Calculations on cubic Laves phase LuFe2 with LAK yield an a of 7.445 Å. When it is measured, a = 7.222 Å (C15 Cu2Mg type).
Calculations on lead germanate [P3, #143] with PBE yield a single-crystal elastic constant C33 of 64.7 GPa, a single-crystal elastic constant C44 of 16.6 GPa and a single-crystal elastic constant C66 of 18.3 GPa. Experiment gives it a C33 of 93 GPa (298 K, ultrasonic pulse superposition), a C44 of 22.4 GPa (298 K, ultrasonic pulse superposition) and a C66 of 21.1 GPa (298 K, ultrasonic).
Calculations on Sr4V2O4(Se2O5)(SeO3)4 [Fdd2, #43] with revPBE+D3 yield a mean atomic volume of 15 Å³/atom. In experiments on it, the volume is 14.90 Å³/atom (296 K, diffraction).
Calculations on ZnAl2O4 spinel [Fd-3m] with r2SCAN yield an electronic dielectric constant of 3.20.
Calculations on Ca3Cr2Si3O12 [Ia-3d] with rVV10 (remark: in its own antiferromagnetic order) yield a magnetization M of 0.0 μB/atom.
Calculations on wurtzite beryllium oxide with MS2 yield a calculated energy band gap of 8.2 eV. In the lab, BeO (P63mc) shows a band gap of 10.4 eV.
Calculations on wulfenite (lead molybdate) with revPBE+D3 (remark: D3 may have made this false) yield a mean atomic volume of 15 Å³/atom. Measurements on it find a volume of 14.88 Å³/atom (diffraction).
With LAK, we obtain for L12 TmIn3 a formation energy of -0.4 eV per atom.
With rVV10, we obtain for GdAlO3 perovskite [Pnma] a single-crystal elastic constant C33 of 354 GPa, a single-crystal elastic constant C44 of 131 GPa and a single-crystal elastic constant C66 of 145 GPa.
Calculations on chalcopyrite silver indium selenide [I-42d, #122] (lattice parameters and atomic positions from r2SCAN+rVV10) with r²SCAN with spin-orbit coupling, by independent particles and with the shift to HSE06's gap, where absorption reaches 1 per μm yield a calculated optical gap E_opt of 1.00 eV. Measurements on it find a band gap of 1.24 eV (chalcopyrite, 300 K).
With r²SCAN+rVV10, we obtain for chalcopyrite copper gallium diselenide [I-42d, #122] a G_iso of 32.1 GPa, an isotropic modulus of elasticity E of 83.9 GPa, a Poisson's ratio (polycrystalline average) of 0.309, a single-crystal elastic constant C11 of 99.7 GPa, a single-crystal elastic constant C12 of 59.5 GPa and a single-crystal elastic constant C13 of 60.3 GPa.
With HSE06, Reuss's bound, as under hydrostatic pressure, we obtain for lanthanum phosphate [P2_1/c, #14] an incompressibility of 108 GPa. In experiments on it, the bulk modulus is 117 GPa (polycrystal).